First-principles data

| Compound | Symmetry | System | lab value | Method | Result |
|---|---|---|---|---|---|
| magnesium tin nitride (MgSnN₂) | No. 156 | +0.8% (112̄0) biaxial strain | - | MACE-MPA-0 (machine-learned potential) | volume 14.6 Å³/atom |
| GeBi₂Te₄ | - | 2D form | - | vdW-DF | ionization energy 5.17 eV |
| Hf2TiVO8 | Cm | +2% biaxial strain in the (100) plane, other dimensions held | - | SevenNet-0 (machine-learned potential) | energy relative to the unstrained cell 11.07 meV/atom; mean in-plane stress, positive in tension 6.290 GPa |
| indium monoantimonide-I | - | - | volume 33.98 Å³/atom (diffraction) | DFT-PBEsol | volume 34.5 Å³/atom |